Simulation summary

Formula  Space group  System  Functional  Remark  Result  measured
trigonal AlAs2Ga2Sb  P3m1  (11-20)-oriented surface, 6.3 Å thick  GGA-PBE  -  ionisation energy 5.00 eV  -
BiSb2ScTe6  -  nanosheet  WC  doubtful  ionisation energy 4.85 eV  -
trigonal ordered GaSe0.5S0.5  P-3m1  nanosheet, 1-layer  HSE06@PBE  doubtful  E_vac − E_CBM 3.28 eV  -
rhombohedral SbScSeTe2  R3m  neutral point defect V_{Te} (next to 3 Sc), -1% biaxial strain in the (0001) plane of the ordered structure, 35-atom supercell, referenced to the pure elements  GGA-PBEsol  -  energy of formation 2.63 eV  -
monoclinic AlAsMn2  P21  point defect Si_{Al}, doped with 25% silicon  GGA-PBE  -  M_tot per cell 14.77 μB; largest local spin magnetic moment μ_spin 2.261 μB  -
orthorhombic SSe2Sn4Te  Pmmm  -  PET-OMat-S (machine-learned potential)  -  ΔEf -0.38 eV atom⁻¹  -
GeIn2Te4  -  neutral point defect In_{Ge} in a sheet, supercell of 28 atoms  DFT-LDA  -  density of electronic states g(E) within roughly 0.4 eV on either side of the Fermi level 0.259 states/eV per atom  -
tetragonal ordered InP0.6Sb0.4  I-4m2  (100)-oriented surface, 8.7 Å thick  r2SCANh  -  calculated min. direct gap 1.383 eV  -
monoclinic ordered Ta0.25Nb0.75Se2  P2/m  neutral point defect V_{Se} (site 4 of 4), relative to the pure elements, supercell of 24 atoms  WC  doubtful: it includes the strain energy of another functional's geometry  energy of formation 3.07 eV  -
rhombohedral GaInO3  R-3  (0001)-oriented surface, 9.4 Å thick  PBE+D3  -  E_vac − E_CBM 4.54 eV  -
monoclinic Al5Co4Ti3  Pm  neutral point defect Al_{Ti} (site 2 of 3), supercell of 24 atoms  AM05  -  density of electronic states g(E) within roughly 0.4 eV on either side of the Fermi level 0.691 states/eV per atom  -
monoclinic S2SeTeZn4  Pm  -  r2SCAN meta-GGA  -  lattice constant a 6.547 Å; lattice constant b 3.986 Å; unit cell dimension c 6.899 Å; mass density 4.909 g/cm3; mean nearest-neighbour (NN) spacing 2.387 Å; mean Zn–neighbor distance (4 nearest neighbors) 2.449 Å  -
alpha-SeSn  Pnma  nanosheet, 2L  HSEsol  -  E_vac − E_CBM 3.53 eV  SeSn (orthorhombic (GeS-type, Pnma)): electron affinity = 4.03 eV ((100) face, photoemission plus optical absorption)
cubic CuIn5Se8  F-43m  neutral point defect Cu_{Se} (next to 1 Cu and 3 In), relative to the pure elements, supercell of 28 atoms  r2SCAN meta-GGA  -  energy of formation 3.32 eV  -
tetragonal CdO  P42/mnm  -  CHGNet 0.3.0 (machine-learned potential)  -  average volume per atom 17.7 Å^3/atom  CdO (Fm-3m): volume = 12.94 Å³/atom (diffraction)
WMo2S6  Cm  sheet, 1 layer  PBE+D3(BJ)  -  cleaving energy 0.53 J m⁻²  -